Calculated properties

Q: What does SevenNet-0 (machine-learned potential) give for ZnRuLaSrBa2O8 [Amm2, No. 38]?
A: The atomic volume is 15.3 A^3/atom.

Task: estimate the PET-OMat-S (machine-learned potential) result for Mn2VAs [Fm-3m, No. 225].
Answer: atomic volume 11.7 A^3/atom

Task: estimate the DFT-r2SCAN result for Hf3N4 [R-3m].
Answer: atomic volume 12.0 A^3/atom
When Hf3N4 (I-43d) is measured, the volume is 10.75 Å³/atom (diffraction).

Q: What does DFT-PBEsol give for Ga2In2IrSr [Pmma, No. 51]?
A: The atomic volume is 21.2 A^3/atom.

Q: What does SevenNet-l3i5 (machine-learned potential) give for BiAlPbBaO6 [F-43m, No. 216]?
A: The atomic volume is 13.6 A^3/atom.

Q: What does DFT-r2SCAN give for Ni2BaSi [R-3m, No. 166]?
A: The atomic volume is 19.7 A^3/atom.

Q: What does DFT-PBEsol give for Na3TeF [Pm-3m, No. 221]?
A: The atomic volume is 20.4 A^3/atom.

Task: estimate the DFT-r2SCAN result for AgScTe2 [R3m, No. 160].
Answer: atomic volume 29.3 A^3/atom

Task: estimate the PET-OMat-S (machine-learned potential) result for CuGe4 [P3121].
Answer: atomic volume 18.5 A^3/atom

Q: What does r2SCAN+D3(BJ)-ATM give for SrSeO3 [Pnma]?
A: The atomic volume is 15.1 A^3/atom.
When SrSeO3 (P21/m) is measured, the volume is 15.29 Å³/atom (295 K, diffraction).

Task: estimate the DFT-r2SCAN result for CuPd2V [Cmmm, No. 65].
Answer: atomic volume 13.6 A^3/atom

Q: What does DFT-PBEsol give for BaCaCoWO6 [F-43m]?
A: The atomic volume is 12.3 A^3/atom.

Q: What does MACE-MPA-0 (machine-learned potential) give for Al3PtFe2 [P4/mmm, No. 123]?
A: The atomic volume is 12.5 A^3/atom.

Q: What does DFT-r2SCAN give for ZnCN2 [R-3m, No. 166]?
A: The atomic volume is 10.6 A^3/atom.
When ZnCN2 (I-42d) is measured, the volume is 13.16 Å³/atom (293 K, diffraction).

Task: estimate the OFR2 result for BiAg16Ca4Sb3 [P-43m, No. 215].
Answer: atomic volume 20.5 A^3/atom

Task: estimate the DFT-r2SCAN result for TaPd2Cu [P4/mmm].
Answer: atomic volume 14.7 A^3/atom